Simulation summary

Compound	Symmetry	Case	Functional	Remark	Result	measured
auricupride (AuCu3)	-	-	optB86b-vdW	-	incompressibility 153 GPa	bulk modulus 152 GPa
PdI2O6	Pbca	-	vdW-DF2	-	calculated bandgap energy 0.94 eV	-
SnCdNa2S4	C2	geometry from r2SCAN plus rVV10 nonlocal correlation	HSE06 with spin-orbit coupling	-	calculated bandgap energy 2.97 eV	-
Pt2B	P6_3/mmc	-	revPBE	-	lattice parameter along the a axis 2.954 angstrom; c-axis lattice parameter 10.454 angstrom	-
NbSe3	P21/m	-	PBE, Reuss's bound, as under hydrostatic pressure	-	incompressibility 6 GPa	-
CsCl-type RhHo	-	-	PBEsol	-	volume 18.9 A^3/atom	volume 19.44 Å³/atom (diffraction)
trigonal SrGe2	-	-	r2SCAN+D3	-	enthalpy of formation -0.60 eV per atom	-
pyrochlore Y2Ti2O7	Fd-3m	-	PBEsol	-	enthalpy of formation -3.44 eV per atom	formation enthalpy -3874 kJ/mol (298 K)
BeAlSiO4(OH)	P21/c	-	HSE06	-	elastic stiffness constant C33 324 GPa; elastic stiffness constant C44 108 GPa; elastic stiffness constant C66 83.1 GPa	-
Pb2RbBr5	I4/mcm	-	RPBE	-	volume 40.3 A^3/atom	volume 32.05 Å³/atom (diffraction)
CdTbCsSe3	Cmcm	-	r2SCANh	-	volume 32.1 A^3/atom	volume 31.23 Å³/atom (153 K, diffraction)
zinc-blende AlAs	F-43m	-	PBE0	-	long-wavelength transverse optical (TO) phonon frequency 362 cm-1	zone-centre TO phonon 361 cm⁻¹
phase II CsNO3	-	-	PBEsol	-	lattice parameter along the a axis 10.831 angstrom; c-axis lattice parameter 7.667 angstrom	a = 10.902, c = 7.74 Å (diffraction)
La2O6S	C2/c	-	r²SCAN	-	cohesive energy (E_c) 6.04 eV per atom	-
FeSi-type GaPd	-	-	PBE	-	enthalpy of formation -0.65 eV per atom	formation enthalpy -143.2 kJ/mol (powder, direct synthesis calorimetry)
orthorhombic Sb2Se3	Pnma	-	rev-vdW-DF2	-	lattice parameter along the a axis 11.932 angstrom; b-axis lattice constant 4.026 angstrom; c-axis lattice parameter 11.491 angstrom	a = 11.788, b = 3.979, c = 11.635 Å (300 K, powder XRD, on the paper's own axes)
Ba2CuTeO6	C2/m	-	r2SCAN+D4	the highest polar mode's	long-wavelength transverse optical (TO) phonon frequency 703 cm-1	-
HfGeO4	I4_1/a	-	r2SCANh	-	calculated bandgap energy 6.03 eV	-
rutile GeO2	P42/mnm	-	optB86b-vdW	-	isotropic modulus of rigidity 127 GPa; isotropic Young's modulus 321 GPa; aggregate Poisson's ratio 0.259; elastic stiffness constant C11 279 GPa; elastic stiffness constant C12 171 GPa; elastic stiffness constant C13 160 GPa	shear modulus 150 GPa (tetragonal, isotropic average), Young's modulus 378 GPa (tetragonal, isotropic average), Poisson's ratio 0.256 (rutile, 293 K, Hill average of single-crystal elastic constants, ultrasonic pulse), C11 337.2 GPa (single crystal, ultrasonics), C12 188.2 GPa (single crystal, ultrasonics), C13 187.4 GPa (rutile structure, 298 K)
Li2GeO3	Cmc2_1	-	B3LYP	-	elastic stiffness constant C33 141 GPa; elastic stiffness constant C44 56.7 GPa; elastic stiffness constant C66 39.1 GPa	-
TaCl3	C2/m	-	MS2	-	calculated direct gap E_g^dir 0.46 eV	-
SrO2H2	Pnma	-	HSE06+D3	-	volume 11.2 A^3/atom	-
Ti2InC	P63/mmc	-	HSE06	without LO-TO splitting	highest optical phonon frequency at Γ 653 cm-1	-
RbH3Se2O6	P2_12_12_1	geometry: r2SCAN	HSE06	-	calculated bandgap energy 5.62 eV	optical gap 4.84 eV (single crystal, 293 K, optical absorption edge)
MnSiO3	P21/c	-	PBEsol	-	spin moment per Mn atom 4.01 Bohr magnetons	-
rock-salt LaN	-	-	B3LYP	-	enthalpy of formation -1.44 eV per atom	formation enthalpy -302 kJ/mol, or -1.57 eV/atom (rock salt)
hardystonite (ZnCa2Si2O7)	-	-	revPBE+D3	-	static dielectric constant κ 11.4	static permittivity 11 (polycrystal, microwave measurement)
Na2O2	P-62m	-	revTPSS	-	enthalpy of formation -1.07 eV per atom	formation enthalpy -504.6 kJ/mol, or -1.307 eV/atom (298 K)
rock-salt CaS	Fm-3m	-	BLYP	-	volume 24.2 A^3/atom	volume 23.03 Å³/atom (diffraction)
ScPrO3	Pnma	-	LDA	-	volume 12.6 A^3/atom	volume 13.01 Å³/atom (298 K, diffraction)
corundum-type Ti2O3	R-3c	-	PBEsol	-	spin moment per Ti atom 0.00 Bohr magnetons	-
Ru2TiGe	Fm-3m	-	BEEF-vdW	-	volume 14.1 A^3/atom	-